Simulation summary

We ran DFT (PBEsol) on rhombohedral PtPdH6 [R-3, #148] (-1.6% biaxial strain in the (10-10) plane) and found that its volume is 8.0 Å³/atom. We ran CHGNet 0.3.0 (machine-learned potential) on NbPt2 [Immm] (+1% uniaxial strain along [010]) (remark: doubtful: it relaxed to a cell whose proportions differ from the given one's by over 8%) and found that its energy relative to the unstrained cell is 0.103 meV/atom and its uniaxial stress, positive in tension is 0.176 GPa. When cubic barium zirconium selenide (BaZrSe3) [Pm-3m, #221] is calculated with HSE06 hybrid DFT, the calculated band gap is 0.66 eV. We ran DFT (PBEsol) on tetragonal AgCaN [P42/mmc, #131] (remark: without LO-TO splitting) and found that its top optical phonon is 754 cm-1. When AgGaGeS4 [I-4] is calculated with DFT-LDA (remark: without LO-TO splitting), the top optical phonon is 383 cm-1. When rock salt sodium bromide (-2% uniaxial strain along [110]) is calculated with HSE06@PBE, the calculated band gap is 5.28 eV. In the lab, unstrained NaBr (Fm-3m) shows a band gap of 7.1 eV. When tetragonal InZnZrHf [P4mm, #99] is calculated with DFT (PBEsol), the lowest optical phonon at the zone centre (negative if imaginary) is 88.83 cm⁻¹. When Al3B2As5 [R3m] (-1.2% biaxial strain in the (10-10) plane) is calculated with DFT (PBEsol), the volume is 18.7 Å³/atom. We ran DFT (PBEsol) on tetragonal Co2LaGeP [I4mm, #107] (remark: without LO-TO splitting) and found that its top optical phonon is 362 cm-1. We ran DFT (PBEsol) on HfPdZn4 [P6/mmm] and found that its calculated band gap is 0.00 eV. We ran DFT (PBEsol) on tetragonal CuAu2Pd5 [I4/mmm, #139] and found that its elastic constant C44 is 78.60 GPa, its Poisson's ratio (Hill average) is 0.368, its longitudinal speed of sound in a polycrystal is 4.389 km/s, its transverse speed of sound in a polycrystal is 2.008 km/s and its elastic Debye temperature is 274.4 K. When Rb2PdOSe [Imm2] (+5.4% shear strain between [010] and [001]) is calculated with PET-OMat-S (machine-learned potential), the lowest optical phonon at the zone centre (negative if imaginary) is 45.02 cm⁻¹. When cubic Ir7Ru [Fm-3m, #225] is calculated with PBEsol+SOC, the density of states within about 0.2 eV of the Fermi level is 0.886 states/eV per atom. We ran r2SCAN+D3(BJ)-ATM on cubic GaAgFr2F6 [Fm-3m, #225] (+1.5% biaxial strain in the (111) plane) and found that its volume is 17.7 Å³/atom. We ran DFT (PBEsol) on tetragonal SnAu2Y [I4/mmm, #139] and found that its density of states within about 0.2 eV of the Fermi level is 0.318 states/eV per atom, its mean Fermi velocity is 10.41 10⁵ m/s, its Drude plasma energy (mean over directions) is 6.567 eV, its resistivity times mean free path, ρλ (mean over directions) is 12.01 10⁻¹⁶ Ω m², its Drude plasma energy (in the basal plane) is 6.576 eV and its Drude plasma energy (along c) is 6.580 eV. When orthorhombic NbZrN2 [Pmmn, #59] is calculated with DFT (PBEsol), the energy of formation is -1.55 eV/atom. When monoclinic V6Pb2BaO18 [C2, #5] (+1.5% shear strain between [001] and [010]) is calculated with PET-OMAD-S+D3(BJ) (machine-learned potential), the lowest optical phonon at the zone centre (negative if imaginary) is 35.09 cm⁻¹. When tetragonal Rh2FeTa [P4/mmm, #123] is calculated with DFT (PBEsol), the density of states within about 0.2 eV of the Fermi level is 0.835 states/eV per atom, the mean Fermi velocity is 3.713 10⁵ m/s, the spin polarisation near the Fermi level is -3.24 %, the shear modulus (Hill average) is 133.4 GPa, the Young's modulus (Hill average) is 337.6 GPa and the elastic constant C11 is 329.9 GPa. When hexagonal Mn2Ge [P63/mmc, #194] (+1% biaxial strain in the (0001) plane, other dimensions held) is calculated with HSE06 hybrid DFT, the density of states within about 0.2 eV of the Fermi level is 0.609 states/eV per atom, the spin polarisation near the Fermi level is -49.20 % and the largest spin moment on one atom is 4.287 μB. We ran HSE06 hybrid DFT on tetragonal BaTiO3 [P4mm] (-2.4% biaxial strain in the (110) plane, other dimensions held) and found that its calculated smallest direct gap is 3.524 eV. When unstrained BaTiO3 (tetragonal, P4mm) is measured, the smallest direct gap is 3.05 eV (single crystal, 298 K, from k^2 extrapolation, optical absorption edge). We ran DFT (PBEsol) on orthorhombic ordered Ti0.5Zr0.5O2 [Pmc21, #26] and found that its lowest optical phonon at the zone centre (negative if imaginary) is 29.99 cm⁻¹. We ran DFT-LDA on NiAu2CuSn2 [Immm] and found that its density of states within about 0.2 eV of the Fermi level is 0.443 states/eV per atom. When rhombohedral Mg3Ba3SbAs2H3 [R3, #146] is calculated with DFT (PBEsol), the lowest optical phonon at the zone centre (negative if imaginary) is 69.53 cm⁻¹, the mean electronic relative permittivity is 8.945, the long-wavelength refractive index (mean over directions) is 2.991 and the birefringence (extraordinary less ordinary index) is -0.123. When rhombohedral lithium aluminum disulfide (LiAlS2) [R-3m, #166] is calculated with DFT (PBEsol), the static permittivity is 16.2. We ran optB88-vdW on cubic Sr4Po3S [Pm-3m, #221] (remark: doubtful: the cell and its end members may not have kept one structure) and found that its energy of mixing from SrPo and SrS in the Fm-3m structure is 102.0 meV/atom. When Ga3AlPAs3 [R3m] (+1.2% biaxial strain in the (11-20) plane) is calculated with r2SCAN meta-GGA, the lowest optical phonon at the zone centre (negative if imaginary) is 54.10 cm⁻¹. When RbCl2 [I4/mmm] is calculated with rev-vdW-DF2, the calculated band gap is 2.13 eV. We ran r2SCAN meta-GGA on orthorhombic RhCoLa [Imma, #74] (remark: not the ground state) and found that its net moment is 0.50 μB/atom. We ran WC on WIr [Cmmm] (on the lattice of VIr) and found that its density of states within about 0.2 eV of the Fermi level is 0.740 states/eV per atom and its mean Fermi velocity is 4.007 10⁵ m/s. We ran DFT (PBEsol) on trigonal ZrSiC2 [P3m1, #156] and found that its elastic constant C33 is 224.3 GPa, its elastic constant C44 is 33.24 GPa, its Poisson's ratio (Hill average) is 0.356, its longitudinal speed of sound in a polycrystal is 7.211 km/s, its transverse speed of sound in a polycrystal is 3.412 km/s and its elastic Debye temperature is 484.4 K. When 1T-vanadium(IV) telluride (-4.5% biaxial strain in the (0001) plane) is calculated with r2SCAN+D3(BJ)+SOC, the density of states within about 0.2 eV of the Fermi level is 0.600 states/eV per atom, the largest spin moment on one atom is 1.579 μB and the largest orbital moment on one atom, in size is 0.039 μB. We ran optB86b-vdW on TaTiN2 [Pmma] and found that its volume is 10.3 Å³/atom.